Computed values

[DFT-HSE06] K2Sb2STeSe2 [P1]: density ρ = 3.777 g/cm³, mean NN distance = 2.728 Å, unit-cell parameter a = 6.515 Å, b-axis length = 6.941 Å, c-axis lattice parameter = 7.290 Å, avg. distance from Se to its 2 NNs = 2.734 Å
[DFT-PBEsol] Nb4GaSb2 [I4/mcm], (101) surface, 6.7 Å film: E_surf = 1.95 J m⁻²
[SCAN] WFe4Al [F-43m], neutral Al-on-W antisite, 24-atom cell: mean density of states in a window of roughly ±0.4 eV centred on EF = 0.620 states/eV per atom, spin polarisation near the Fermi level = -4.41 %, total spin moment per cell = 30.33 μB, highest spin moment of any atom = 2.121 μB
[DFT-HSE06] ilmenite-type CaSnO₃: calculated band gap = 4.85 eV [measured: band gap = 4.4 eV (powder, optical absorption)]
[DFT (LDA)] V₃Ru [Fm3̄m]: mean density of states in a window of roughly ±0.4 eV centred on EF = 0.692 states/eV per atom
[DFT-HSE06] CaV2O5 [P21/m], Br substituting for O (next to 3 V), 1 in 20: calculated maximum bandgap in the neighbourhood of the Fermi energy = 1.667 eV, calculated energy gap between occupied and unoccupied states = 1.667 eV, total spin moment per cell = 1 μB, highest spin moment of any atom = 1.445 μB
[vdW-DF-cx] MgSnAt4 [C2/m], sheet, 2 layers: CBM depth below vacuum = 3.63 eV
[r2SCAN+D3(BJ)] In₃Al₃P₄As₂ [P3m1], Si at the P position (site 4 of 4), 1 in every 12 substituted (remark: doubtful): total spin moment per cell = 0.000 μB, highest spin moment of any atom = 0.000 μB
[DFT-r2SCAN] WTi₃O₈(001) slab [Immm], 10.0-Å-thick slab: work function Φ = 4.44 eV
[DFT-PBEsol] Sc₂ZnVO₆ [P1], N at the O position (site 3 of 6), 1 in every 18 substituted: ΔE_sub = 3.18 eV
[RPA@r2SCAN] NaLi₃C₂O₆ [P3̄m1] (remark: doubtful: the cell and its end members may not have kept one structure): E_mix (ref. Na₂CO₃ and Li₂CO₃, both P63/mmc) = 37.52 meV atom⁻¹
[DFT-r2SCAN] ordered Cd₀.₅Hg₀.₅Te(110) slab [I4̄2d], 9.2-Å-thick slab: E_surf = 0.20 J m⁻²